Computed values

With PET-OMat-S+D3(BJ) (machine-learned potential), we obtain for BiSb3Se6 [R3m] a Voigt–Reuss–Hill shear modulus of 19.87 GPa, a VRH Young's modulus of 51.28 GPa, an elastic constant C11 of 79.78 GPa, an elastic constant C12 of 26.69 GPa, an elastic constant C13 of 27.72 GPa and an elastic constant C33 of 51.26 GPa.
Calculations on ClCs2PZr [P-6m2] with r²SCAN yield an average volume per atom of 40.9 Å³ per atom.
With PBEsol+D3(BJ), we obtain for a freestanding sheet of Bi2S3 (+2% biaxial strain in its plane) a harmonic mean of the directional hole effective masses of 1.321 m₀, a ΔE vs. the undeformed cell of 5.005 meV atom⁻¹ and an average in-plane stress σ_2D (+ tensile, − compressive) of 1.099 N/m.
With GGA-PBE, we obtain for Nb2Pd3Se8 [Pbam] a lattice constant a of 11.22 Å, a length of lattice vector b of 15.56 Å, a cell parameter along the c axis of 3.612 Å, a density ρ of 5.985 g cm⁻³ and a nearest-neighbor distance averaged over all atoms of 2.493 Å.
Calculations on CoO6RuSb2 [P4mm] (at 2 GPa) with r²SCAN yield a DOS near E_F (about ±0.2 eV) of 0.496 states/eV per atom, a spin polarization P close to the Fermi level of -54.54 % and a max. atomic spin moment m_s of 2.775 μB.
Calculations on MoSi3V3W2 [I4mm] with MS2 yield a DOS near E_F (about ±0.2 eV) of 0.579 states/eV per atom.
With GGA-PBEsol, we obtain for fcc Ir an elastic constant C44 of 286.6 GPa, a VRH Poisson's ratio of 0.240, a longitudinal sound speed in the polycrystalline material of 5.600 km/s, a S-wave velocity of the polycrystalline material of 3.276 km/s and an elastic-constant Debye temperature T_D of 448.2 K. In the lab, Ir (Fm-3m) shows a C44 of 256 GPa (single crystal, 300 K), a Poisson's ratio of 0.26 (fcc, 293 K), a longitudinal speed of sound of 5.38 km/s (298 K), a transverse speed of sound of 3042 m/s, or 3.042 km/s (polycrystal, 293 K) and a Debye temperature of 425 K (fcc, 0 K).
Calculations on rock-salt NSc [Fm-3m] (-2.25% biaxial strain in the (001) plane) with PET-MAD-S 1.6 (machine-learned potential) yield an average volume per atom of 10.8 Å³ per atom. Measurements on unstrained NSc (Fm-3m) find a volume of 10.94 Å³/atom (diffraction).